DFT results

Hf3ZrGeSi (space group C2) by PET-MAD-S 1.6 (machine-learned potential) -> shear modulus (Hill average) 81.81 GPa, Young's modulus (Hill average) 200.3 GPa, highest zone-centre vibration of the computed cell 310.5 cm⁻¹, energy of mixing from Hf4GeSi and Zr4GeSi in the I422 structure 1.489 meV/atom, Poisson's ratio (Hill average) 0.225, longitudinal speed of sound in a polycrystal 4.671 km/s
HfNbCN (space group P-6m2) by r2SCAN -> lattice constant a 3.122 Å, lattice constant c 10.87 Å, density 10.77 g/cm³, mean distance to the nearest neighbour 2.229 Å
BeCdHg₂Te₄ (space group I-4) by HSE06 -> computed band gap 1.19 eV
YHgNS (space group R-3m) by r2SCAN -> mean electron mass 0.18 m_e
MgLuAlO₄ (space group Imma), uniaxial strain ε = +1% along [010] by PBEsol (remark: without LO-TO splitting) -> top optical phonon 655 cm-1
AlBP₂ (space group P3m1), uniaxial strain ε = +1% along [11-20] by PBEsol+D3(BJ) -> volume 15.5 Å³/atom
InAl₃As₂Sb₂ (space group Cm) by HSE06 -> volume 27.3 Å³/atom
HfZrGe₂As₂ (space group P4mm) by OFR2 -> energy of formation -0.76 eV/atom
CaCdAsH (space group P6₃mc), uniaxial strain ε = +0.5% along [11-20] by r2SCAN -> volume 20.3 Å³/atom
CuAgHgSnS₄ (space group I-4) by PBEsol+D3(BJ)+U -> volume 21.6 Å³/atom
RbMgTlF₄ (space group I4mm), under biaxial strain of -1.2% in the (001) plane by r2SCAN -> volume 16.1 Å³/atom
Ta3Ga4 (space group Immm) by r2SCAN+SOC -> density of states within about 0.4 eV of the Fermi level 0.424 states/eV per atom
NbRhCo₄ (space group F-43m) by PBEsol -> elastic Debye temperature 457.4 K
PbB₂GeO₆ (space group R-3) by PBEsol -> computed smallest direct gap 4.318 eV
Mg₅Cu₃ (space group Cmmm), constrained to the Mg₅Au₃ lattice by TM -> density of states within about 0.2 eV of the Fermi level 0.314 states/eV per atom
Nb₂AlC (space group R-3m) by optB88-vdW -> computed band gap 0.00 eV; vs lab value: Nb2AlC (P63/mmc): band gap 0 eV (a metal, no gap)
SrB₂ZrS₃O₃ (space group P1) by HSE06 -> energy of formation -2.09 eV/atom
Au₄Ag₂ZnCd (space group I4/mmm), uniaxial strain ε = +1% along [110] by PET-MAD-S 1.6 (machine-learned potential) -> energy relative to the unstrained cell 0.198 meV/atom, uniaxial stress, positive in tension 0.349 GPa
Cu₂HgGeS₃Te (space group Cm) by r2SCAN+D3(BJ) (remark: doubtful: the gap is so narrow that the bands may be inverted) -> mean electron mass 0.07 m_e
CrP₂ (space group P6₃/mmc) by RPA@r2SCAN -> energy of formation -0.33 eV/atom
Ba₂AuO₄ (space group I4/mmm) by r2SCAN (remark: doubtful) -> resistivity from phonons at 300 K (in the basal plane) 40.03 μΩ cm, resistivity from phonons at 300 K (along c) 34490 μΩ cm, electron-phonon coupling constant λ 0.592, electrons' mean free path at 300 K 5.079 nm
O (space group C2/m) by LDA -> volume 10.7 Å³/atom
Cs₂Pd₂PtSe₄ (space group Fmmm), under biaxial strain of +1.5% in the (010) plane by r2SCAN -> energy relative to the unstrained cell 1.266 meV/atom, mean in-plane stress, positive in tension 0.449 GPa
Na₂KPdCl₅F (space group Cm) by PBEsol -> lowest optical phonon at the zone centre (negative if imaginary) -30.59 cm⁻¹